Computed values

Crystal & Symmetry & Theory & Remark & Result & experiment \\
\hline
Lu$_{2}$ZrO$_{5}$ & Cmcm, No. 63 & DFT-HSE06 & - & computed least direct gap 5.93 eV & - \\
CaYBiSe$_{4}$ & Pnma, No. 62 & DFT-HSE06 & - & computed least direct gap 2.45 eV; density 5.62 g/cm³; energy above competing phases 27 meV/atom & - \\
Cu$_{2}$MgSiS$_{4}$ & Pmn2$_{1}$, No. 31 & HSEsol & - & computed least direct gap 3.08 eV; density 3.47 g/cm³; energy above competing phases -14 meV/atom & band gap 3.2 eV (powder, UV/Vis/NIR diffuse reflectance), density 3.392 g/cm³ (orthorhombic, from X-ray cell) \\
CsHg$_{2}$Br$_{5}$ & P2$_{1}$/m, No. 11 & DFT-r2SCAN & - & computed least direct gap 2.47 eV; computed band gap with spin-orbit coupling 2.39 eV & - \\
Zn2Sn3O8 & P63mc & DFT-HSE06 & - & computed least direct gap 3.36 eV; computed band gap with spin-orbit coupling 3.29 eV; density 6.46 g/cm³; energy above competing phases 80 meV/atom & - \\
Tb$_{2}$CuGe$_{4}$O$_{12}$ & P$\bar{1}$, No. 2 & DFT-HSE06 & 4f levels left out & computed least direct gap 4.49 eV; computed band gap with spin-orbit coupling 4.42 eV & - \\
Ba$_{6}$Ga$_{2}$O$_{8}$(O$_{2}$) & I4/m, No. 87 & DFT-HSE06 & - & computed least direct gap 4.30 eV; computed band gap with spin-orbit coupling 4.19 eV & - \\
AlS & R3m, No. 160 & DFT-HSE06 & - & computed least direct gap 3.34 eV & - \\
SrAgTeF & P4/nmm, No. 129 & DFT-HSE06 & - & computed least direct gap 2.29 eV & - \\
K$_{2}$GeSe$_{4}$ & P2$_{1}$/c, No. 14 & r2SCAN+rVV10 & - & computed least direct gap 2.16 eV & - \\
PrScS3 & Pnma & DFT-HSE06 & 4f levels left out & computed least direct gap 2.87 eV; computed band gap with spin-orbit coupling 2.85 eV & - \\
cheremnykhite (Pb$_{3}$Zn$_{3}$V$_{2}$TeO$_{14}$) & - & DFT-HSE06 & - & computed least direct gap 4.78 eV & - \\